First-principles data

Q: What does DFT (LDA) give for orthorhombic Ta2NbSi6 [#21]?
A: The density of states within about 0.2 eV of the Fermi energy is 0.347 states/eV per atom.

Q: What does DFT-HSE06 give for perovskite LiNiH3?
A: The density of states within about 0.2 eV of the Fermi energy is 0.112 states/eV per atom, the Voigt–Reuss–Hill shear modulus is 64.36 GPa, the Hill Young's modulus EH is 158.5 GPa, the C11 is 222.1 GPa, the C12 is 36.18 GPa and the C44 is 50.13 GPa.

Q: What does vdW-DF-cx give for orthorhombic TaAu [#59]?
A: The density of states within about 0.2 eV of the Fermi energy is 0.475 states/eV per atom and the avg. Fermi velocity vF is 4.336 10⁵ m/s.

Q: What does r2SCAN+rVV10 give for GaSb3STe5 [R3m] (at 1 GPa)?
A: The density of states within about 0.2 eV of the Fermi energy is 0.117 states/eV per atom.

Task: estimate the optB86b-vdW result for rhombohedral RuCuAl2 [#160].
Answer: density of states within about 0.2 eV of the Fermi energy 0.500 states/eV per atom

Task: estimate the DFT-PBEsol result for cubic SrLaAgCu [#216] (same cell size and shape as CaLaAgCu).
Answer: density of states within about 0.2 eV of the Fermi energy 0.704 states/eV per atom, avg. Fermi velocity vF 4.300 10⁵ m/s, orientationally averaged unscreened plasma frequency 4.392 eV and direction-averaged ρλ 13.36 10⁻¹⁶ Ω m²

Q: What does TM give for hexagonal Hf2GeN [#194]?
A: The density of states within about 0.2 eV of the Fermi energy is 0.344 states/eV per atom.

Q: What does DFT-PBEsol give for tetragonal HfZnAl2 [#139]?
A: The density of states within about 0.2 eV of the Fermi energy is 0.668 states/eV per atom, the avg. Fermi velocity vF is 4.774 10⁵ m/s, the Voigt–Reuss–Hill shear modulus is 61.03 GPa, the Hill Young's modulus EH is 154.3 GPa, the C11 is 158.0 GPa and the C12 is 111.6 GPa.

Q: What does DFT-PBEsol give for Ga4BP4Sb [R3m] (at 12 GPa)?
A: The density of states within about 0.2 eV of the Fermi energy is 0.128 states/eV per atom.

Task: estimate the r2SCAN-L result for Bi2Te3-type In2Te3 [#166] (-1.2% uniaxial strain parallel to [0001]).
Answer: density of states within about 0.2 eV of the Fermi energy 0.240 states/eV per atom

Task: estimate the r2SCAN+SOC result for tetragonal ZrVAl2 [#123] (same cell size and shape as TiVAl2).
Answer: density of states within about 0.2 eV of the Fermi energy 0.534 states/eV per atom and avg. Fermi velocity vF 4.528 10⁵ m/s

Task: estimate the DFT-HSE06 result for orthorhombic Mn2B2Si [#65] (-2.4% isotropic strain within the (001) plane).
Answer: density of states within about 0.2 eV of the Fermi energy 0.189 states/eV per atom, ΔE vs. the undeformed cell 23.32 meV/atom and average of the two in-plane principal stresses (tension taken as positive) -19.62 GPa

Task: estimate the TM result for rock-salt ZrN [#225].
Answer: density of states within about 0.2 eV of the Fermi energy 0.333 states/eV per atom, avg. Fermi velocity vF 10.15 10⁵ m/s, orientationally averaged unscreened plasma frequency 8.746 eV and direction-averaged ρλ 6.718 10⁻¹⁶ Ω m²
When ZrN (Fm-3m) is measured, the plasma energy is 7.66 eV (film, 295 K, Drude-Lorentz fit to published optical spectra).

Q: What does DFT-HSE06 give for orthorhombic SnPbGe4 [#44] (+4.5% [010]/[100] shear strain)?
A: The density of states within about 0.2 eV of the Fermi energy is 0.099 states/eV per atom, the ΔE vs. the undeformed cell is 4.177 meV/atom and the shear component of the stress tensor is 1.075 GPa.

Q: What does DFT-HSE06 give for MgZr3 [Pmm2] (remark: doubtful: the average over energy may be far from the value at the Fermi level itself, and can even change the other way)?
A: The density of states within about 0.2 eV of the Fermi energy is 0.749 states/eV per atom.

Task: estimate the r2SCAN+SOC result for orthorhombic Pb3Si2C3 [#42].
Answer: density of states within about 0.2 eV of the Fermi energy 0.508 states/eV per atom